Calculated properties

## SnAg$_{2}$BaSe$_{4}$ in I222
PBE results
lattice parameter a: 7.146 Å
b-axis length: 7.711 Å
unit cell dimension c: 8.572 Å
lab value: a = 7.115, b = 7.499, c = 8.338 Å (298 K, diffraction, on the paper's own axes)

## ordered MgSn$_{0.5}$Si$_{0.5}$N$_{2}$ in I$\bar{4}$
PBEsol results
lowest zone-centre optic mode frequency (negative when imaginary): 225.8 cm⁻¹

## ScInN2 in R-3m
HSE06 results
theoretical widest DOS gap near the Fermi level E$_{F}$: 3.061 eV
theoretical highest occupied to lowest unoccupied eigenvalue gap: 3.061 eV

## InGa2As3 in P3m1, (11-20) surface, 8.2 Å film
PBEsol results
electron affinity χ: 3.98 eV

## delta-titanium hydride(110) slab, 10.8 Å thick layer
BLYP results
WF: 3.02 eV

## SnLa$_{3}$ in Pm$\bar{3}$m, substitutional Bi on the Sn site (Bi$_{\mathrm{Sn}}$), 1 of 8 replaced
PW91 results
average DOS within approximately ±0.4 eV of the Fermi level: 1.239 states/eV per atom

## KBBF (Be$_{2}$KBO$_{3}$F$_{2}$), neutral Be vacancy (V$_{\mathrm{Be}}$), 36-atom supercell, referenced to the pure elements
PBE results
formation enthalpy: 10.00 eV

## demicheleite-(Cl) (BiSCl) in Pnma
PBE+D3(BJ) results
mass density: 6.054 g/cm^3
avg. NN distance r$_{NN}$: 2.730 Å
lattice parameter a: 7.779 Å
b-axis length: 3.987 Å
unit cell dimension c: 9.780 Å
avg. distance from Cl to its 2 NNs: 2.920 Å
lab value: density 6.04 g/cm³ (298 K, X-ray), a = 7.751, b = 3.995, c = 9.992 Å (diffraction, on the paper's own axes)

## VTi$_{3}$O$_{8}$ in Pm, substitutional Cl on the O site (Cl$_{\mathrm{O}}$) (site 3 of 8), 1 of 16 replaced
PBE results
lattice parameter a: 6.004 Å
b-axis length: 3.774 Å
unit cell dimension c: 8.932 Å
mean dopant-site bond length (CN = 2): 2.415 Å
relative variation of the volume per atom: 0.491 %

## GaBO$_{2}$S(010) slab in Ima2, 13.5 Å thick layer
PBE results
electron affinity χ: 5.05 eV

## CZTS in I$\bar{4}$2m, substitutional Sb on the Sn site (Sb$_{\mathrm{Sn}}$), 1 of 4 replaced
PBE results
remark: doubtful: it includes the strain energy of another functional's geometry
substitution energy: 1.13 eV

## MoSeTe in Pmn21, sheet, 3 layers
PBE+D3(BJ) results
avg. NN distance r$_{NN}$: 2.605 Å
vertical height h between the lowest and highest atoms: 16.77 Å
mean spacing of neighbouring layers: 6.426 Å

## willemite-II Si3N4 in I-43d, neutral N vacancy, 28-atom cell
LDA results
total spin moment m$_{s}$ of the cell: 0.999 μ_B
largest atomic spin magnetic moment: 0.090 μ_B

## Co3NiSi8 in Pm-3m
PW91 results
remark: doubtful
average DOS within approximately ±0.4 eV of the Fermi level: 0.289 states/eV per atom

## ordered IrMo$_{0.5}$W$_{0.5}$O$_{5}$ in Cm
revPBE results
remark: doubtful: it includes the strain energy of another functional's geometry
heat of formation: -1.18 eV/atom

## eta-AuSn4 in Ccce, Pt substituting for Au, 16.7% Pt
PBEsol results
lattice parameter a: 6.495 Å
b-axis length: 11.88 Å
unit cell dimension c: 6.395 Å
mean dopant-site bond length (CN = 8): 2.797 Å
relative variation of the volume per atom: -0.700 %

## ZnTi, (110)-oriented film, ~9 Å thick
PBEsol results
lattice parameter a: 3.100 Å
b-axis length: 4.384 Å
avg. NN distance r$_{NN}$: 2.690 Å
vertical height h between the lowest and highest atoms: 7.025 Å

## Ga2CS in Cm, under +3.6% of biaxial strain in the (10-10) plane (on the ordered crystal's own axes)
HSE06@PBE results
theoretical widest DOS gap near the Fermi level E$_{F}$: 1.696 eV
theoretical highest occupied to lowest unoccupied eigenvalue gap: 1.696 eV

## HfPtGe2 in Pmn21, (100) surface, 3.9 Å film
PBE results
electron affinity χ: 4.07 eV

## ordered ZrGe$_{0.5}$Si$_{0.5}$O$_{4}$ in I$\bar{4}$, substitutional Hf on the Zr site (Hf$_{\mathrm{Zr}}$) (site 1 of 2), 1 of 8 replaced
PBE results
remark: doubtful
substitution energy: -0.04 eV

## ordered Mg$_{0.5}$Zn$_{0.5}$S$_{0.5}$Se$_{0.5}$(11$\bar{2}$0) slab in P3m1, 6.0 Å thick layer
PBE0@PBE results
electron affinity χ: 2.81 eV

## CuPt(11$\bar{2}$0) slab in P$\bar{6}$m2, 8.2 Å thick layer
PET-MAD-S 1.6 (machine-learned potential) results
specific surface energy: 2.06 J m-2

## Sc$_{2}$Se$_{2}$Te in R3m, two-dimensional (2D) nanosheet, 3 layers thick
HSE06 results
remark: doubtful
ionisation energy: 5.78 eV

## BaAl2B2O7 in R32
PBEsol results
remark: doubtful: it includes the strain energy of another functional's geometry
heat of formation: -2.87 eV/atom